Calculated properties

When distorted-rutile NbO<sub>2</sub> (I4<sub>1</sub>/a) is calculated with DFT (r2SCAN), the average volume per atom is 12 Å3/atom. In the lab, it shows a volume of 11.59 Å³/atom (diffraction).